First-principles data

Li2MgP2Zn [I-42d] by r²SCAN+rVV10 => volume 16.6 Å³/atom
HfZr4N6 [Cmcm] by DFT-r2SCAN => volume 12.2 Å³/atom
B2Ba2CaO6 [C2/m] by DFT-r2SCAN => volume 13.8 Å³/atom [measured: volume = 13.76 Å³/atom (diffraction)]
InO4V [P-1] by DFT-r2SCAN => volume 11.3 Å³/atom [measured: InO4V (Cmcm): volume = 13.53 Å³/atom (diffraction)]
HfO6Ti2 [I41/amd] by r²SCAN+rVV10 => volume 12.2 Å³/atom
AlPt2Zn [P4/mmm] by r²SCAN+rVV10 => volume 14.1 Å³/atom
HLuO2 [P21/m] by DFT-r2SCAN => volume 10.3 Å³/atom
Rb8K8Na7InAl8F48 [Fm-3m] by DFT-r2SCAN => volume 14.1 Å³/atom
InNiTa [F-43m] by DFT-r2SCAN => volume 17.5 Å³/atom
AlLa4N3 [P63/mmc] by DFT-r2SCAN => volume 21.8 Å³/atom
CsCl-type OsTi by DFT-r2SCAN => volume 14.7 Å³/atom [measured: volume = 14.61 Å³/atom (diffraction)]
Bi5CaY4 [I4/m] by DFT-r2SCAN => volume 32.0 Å³/atom